Sn4SiCGe4 (P1), (001) biaxial strain, ε = -1%
functional: GFN1-xTB (tight binding)
energy relative to the unstrained cell: 1.699 meV/atom
mean in-plane stress, positive in tension: -1.161 GPa

NaTlIn2ICl3 (Pm)
functional: PBEsol
formation energy: -1.01 eV per atom

Al5GaN5As (P1)
functional: DD-PBE0
calculated smallest direct gap: 2.230 eV

NaMoIn2F6 (P4/mmm), P4/mmm ordering, 67% unlike pairs
functional: r2SCAN
volume: 15.9 Å³ per atom

SnPb2Si13 (P-42m)
functional: MACE-MPA-0 (machine-learned potential)
volume: 23.5 Å³ per atom

HfIrSb (P4/nmm)
functional: PBEsol
volume: 21.7 Å³ per atom

Nb2Co3Cu (R-3m)
functional: HSE06
density of states within about 0.2 eV of the Fermi level: 0.551 states/eV per atom

CsCl-type VRu
functional: PBEsol+DMFT
calculated band gap: 0.00 eV
lab value: band gap = 0 eV (CsCl type, a metal, no gap)

AgNbN2 (R-3m)
functional: LDA
volume: 12.8 Å³ per atom

ordered Mg0.5Zn0.5O (I-42d), +1.5% biaxial strain parallel to (001), zero out-of-plane strain
functional: LDA
hole mass (harmonic mean over directions): 0.956 m_e
energy relative to the unstrained cell: 4.541 meV/atom
mean in-plane stress, positive in tension: 4.089 GPa

BaTi2O5 (Pnma), under uniaxial strain of +1.6% in the [010] direction
functional: SCAN
calculated band gap: 3.17 eV
lab value: unstrained BaTi2O5 (C2): band gap = 3.4 eV (single crystal, optical absorption edge)

BaTa2S6 (C2/m), -1% biaxial strain in the (100) plane
functional: r2SCAN
calculated smallest direct gap: 1.615 eV

LaRh2O6 (P-31m), +2.4% biaxial strain in the (10-10) plane
functional: WC
magnetic moment: 0.31 μB per atom

Cs2GeCl3Br (I4mm)
functional: GW (G0W0@HSE06)
calculated smallest direct gap: 3.147 eV

Co5Ni6Al (Immm)
functional: PBEsol
density: 8.816 g/cm³
mean distance to the nearest neighbour: 2.421 Å
lattice constant a: 3.456 Å
lattice constant b: 7.061 Å
lattice constant c: 10.40 Å
mean distance from the Co site to its 12 nearest neighbours: 2.459 Å

B2NP (Pmn21)
functional: HSE06
formation energy: -0.38 eV per atom